Calculations on a Bi₂Cu₃PdO₇(320) slab (P2/m) with DFT (r2SCAN) yield an E_surf of 0.72 J m-2.

With HSE06+D3, we obtain for ThOI2 (P63/mmc) a formation energy from the elements of -2.43 eV per atom. In experiments on ThOI2 (phase not stated), the formation enthalpy is -990.35 kJ/mol (298 K).

Calculations on LuCu₆Ta₇O₂₂ (C2) (temperature: 300, mass of: Cu, mass: 4.0) with Boltzmann equation in r²SCAN+U, with Cu's mass set to 4 yield an orientation-averaged phonon thermal conductivity at room temperature from the Boltzmann transport equation using r²SCAN+U and a modified mass for one element of 2.61 W/(m K), a largest eigenvalue of the κ_l tensor at room temperature (Peierls–Boltzmann equation, r2SCAN+U, mass of one species rescaled) of 2.84 W/(m K), a lattice thermal conductivity along the least conductive direction at room temperature (BTE, r2SCAN+U, atomic mass of one element modified) of 2.20 W/(m K), a ratio of highest to lowest directional lattice thermal conductivity at room temperature from the Boltzmann transport equation with r2SCAN+U and a modified atomic mass for one element of 1.29, an average isotopically pure lattice thermal conductivity at room temperature (BTE, r2SCAN+U, atomic mass of one element modified) of 2.61 W/(m K) and an average phonon linewidth-to-frequency ratio at room temperature from the r2SCAN+U Boltzmann transport equation with the mass of one element modified of 3.44 %.

With Boltzmann equation in r²SCAN, we obtain for Y3RuO6 (R-3) a relative coherence contribution to the lattice thermal conductivity at room temperature (BTE, r2SCAN) of 6.00 % and a mean ratio of phonon line width to phonon frequency at room temperature (DFT-BTE, r2SCAN) of 1.70 %.

With PBE0, we obtain for zircon-type ZrSiO₄ a total (electronic + ionic) dielectric constant of 12.0. Experiment gives it a static permittivity of 12 (zircon, 293 K).

With DFT (r2SCAN), we obtain for the (10-14) surface of Ge2TeSe (R3m) an E_surf of 0.20 J m-2.

With DFT (r2SCAN), we obtain for ScZr₂B₄C (R-3m) a r2SCAN resistivity of a square wire of width 8 nm at room temperature of 27.8 μΩ·cm.

With DFT (r2SCAN), we obtain for In₃SeS₃ (I-43m) a formation energy from the elements of -0.67 eV per atom.

With HSE06 with spin-orbit coupling where it matters, averaged at 300 K, over all directions, we obtain for TiSn₂O₄ (P4₂/mbc) (carriers: holes) an average effective mass of holes with the HSE06 hybrid functional of 1.34 m0.

Calculations on a h-BN-type MgO(0001) slab with DFT (r2SCAN) yield an E_surf of 0.96 J m-2. As measured, MgO (phase not stated) has a surface energy of 1.2 J/m² (single crystal, 77 K, approximate mean effective surface energy to initiate cleavage, pre-cracked and tested at -196 C, double-cantilever beam cleavage).

With the bands' velocities (r²SCAN, with PBEsol's spin-orbit correction), we obtain for tetragonal Ta₅Si₃ (spin-orbit: if heavy) an unscreened free-carrier plasma energy (r2SCAN meta-GGA, any SOC correction included) of 3.61 eV.

With Boltzmann equation in r²SCAN+U, we obtain for SrW₂O₆ (Pbcn) (temperature: 300) (remark: without scattering by spins) an average lattice thermal conductivity at room temperature (r2SCAN+U) of 4.33 W/(m K), a r2SCAN+U BTE phonon thermal conductivity κ_ph in the direction of poorest heat conduction at room temperature of 3.20 W/(m K) and a lattice thermal conductivity anisotropy κ_max/κ_min at room temperature (r2SCAN+U, BTE) of 1.87.

With HSE06, on the structure from r²SCAN+rVV10, we obtain for beta-SnS (Cmcm) a high-frequency dielectric constant (HSE06) of 15.38. In experiments on SnS (Pnma), the electronic permittivity is 19 (single crystal, along b, 300 K, oscillator fit to polarised far-infrared reflectivity).

Calculations on PaOs₃B (P-6m2) with r²SCAN+rVV10, with independent particles yield an Im(ñ) of the film at 365 nm of 3.18 and a refractive index n of the film at 365 nm of 2.97.

Calculations on Zr₅NbN₅H₂ (P6₃mc) with DFT (r2SCAN) yield a density ρ of 7.09 g cm⁻³, a cohesion energy of 6.37 eV per atom and a DOS(E_F) of 0.294 per eV per atom.

Calculations on LuSb₃O₆ (Pc) with hybrid DFT (HSE06) yield a theoretical E_g (direct) of 3.72 eV.

Calculations on TlSn₂TeSe₂ (Imm2) with DFT (r2SCAN) yield a magnetic moment per atom of 0.00 μ_B/atom.

Calculations on Ag₂CdGeTe₄ (Pc) (temperature: 300) with Boltzmann equation in PET-MAD, on a structure that the potential relaxed and DFT didn't yield a relative coherence contribution to the lattice thermal conductivity at room temperature (BTE, machine-learned potential) of 11.13 %, a relative weight of the four-phonon channel in the scattering of phonons that carry heat, from MLIP-based Boltzmann transport at room temperature of 18.5 %, a Λ_50 at room temperature (phonon BTE, MLIP) of 51.7 nm, a κ_L along a at room temperature (MLIP, BTE) of 0.93 W/(m K), a phononic thermal conductivity κ_ph parallel to the crystallographic b axis at room temperature from the BTE with a machine learning potential (MLP) of 0.86 W/(m K) and a phonon thermal conductivity along the c axis at room temperature from the BTE with an ML potential of 0.87 W/(m K).

With DFT (r2SCAN), we obtain for ZrMnCo₄ZnSn (P4/mmm) a formation energy from the elements of -0.12 eV per atom.

Calculations on BaMgPd2O6 (P-31m) with DFT (r2SCAN) yield a B_0 of 97 GPa.

With DD-RSH-CAM with spin-orbit coupling, we obtain for Y₂NF₃ (P-4m2) a theoretical DD-RSH-CAM E_g(min. direct) − E_g(fundamental) of 0.82 eV.

Calculations on InHf₂O₄N (Cmcm) with DFT (r2SCAN) yield a formation energy from the elements of -2.77 eV per atom.

With r²SCAN+rVV10, from the optical spectrum, we obtain for PtTe₃ (Ia-3d) an intraband plasma frequency of 5.19 eV.

Calculations on Y₃InN₄ (I4/mmm) with DFT (r2SCAN) yield a density ρ of 6.39 g cm⁻³, an E_hull (compound itself excluded from the hull) of 65 meV atom⁻¹ and a cohesion energy of 5.67 eV per atom.

With linear response in r²SCAN, we obtain for LiCu (R-3m) (spin-orbit: if heavy) an electron-phonon coupling constant λ of 0.41.

Calculations on OsW₂Te₄ (P1) with Boltzmann equation in r²SCAN+rVV10 yield a relative coherence contribution to the lattice thermal conductivity at room temperature (BTE, r2SCAN) of 0.90 %, a max-to-min anisotropy ratio of the phonon thermal conductivity at room temperature from r²SCAN BTE calculations of 1.10, a smallest eigenvalue of the κ_L tensor at room temperature (r2SCAN-BTE) of 5.34 W/(m K), a mean ratio of phonon line width to phonon frequency at room temperature (DFT-BTE, r2SCAN) of 0.57 % and a r2SCAN BTE lattice thermal conductivity at room temperature, averaged over x, y and z of 5.58 W/(m K).

Calculations on Lu₂MnO₄ (Fd-3m) (temperature: 300, grain: 50) with Boltzmann equation in PET-OMat, on a structure that the potential relaxed and DFT didn't yield an average κ_L at room temperature (MLIP, BTE) of 11.42 W/(m K), a lattice thermal conductivity along the most conductive direction at room temperature from the Boltzmann transport equation with a machine-learned potential of 11.42 W/(m K), a min. principal κ_L (300 K, BTE, MLIP) of 11.42 W/(m K), a max/min LTC anisotropy at room temperature (MLIP-BTE) of 1.00, an average lattice thermal conductivity without isotope scattering at room temperature from the Boltzmann transport equation with a machine-learned interatomic potential of 11.42 W/(m K) and a MLIP-BTE average phonon linewidth normalized by frequency at room temperature of 2.17 %.

With DFT (r2SCAN), we obtain for Ta₂Ge (P-62m) a magnetic moment per atom of 0.00 μ_B/atom.

With DFT (r2SCAN), we obtain for Li₂MgNb₄O₈ (P2/m) an electronic contribution to the dielectric constant from r2SCAN of 8.16.

Calculations on LiMg4Pd4GeSb3 (R3m) with r²SCAN+rVV10, from the optical spectrum yield an intraband plasma frequency of 5.41 eV.

With a learned potential, harmonic, on a structure that the potential relaxed and DFT didn't, we obtain for LiCa2NiN2 (Pmmm) a lowest Γ-point optical phonon frequency from a machine-learned potential (negative if imaginary) of 56 1/cm, a maximum phonon frequency at Γ from a machine-learned interatomic potential (no NAC) of 932 1/cm, a lowest vibrational wavenumber among modes that double the unit cell (machine-learned force field, negative when imaginary) of 26 1/cm, a MLIP minimum phonon frequency ω_min (negative if imaginary, otherwise 0) of 0 1/cm, a highest phonon frequency from a machine-learned interatomic potential of 932 1/cm and an average phonon frequency from a machine-learning interatomic potential of 330 1/cm.

Calculations on NaRuO₃ (Cmcm) with DFT (r2SCAN) yield a G of 55 GPa and a Young's modulus (Y) of 139 GPa.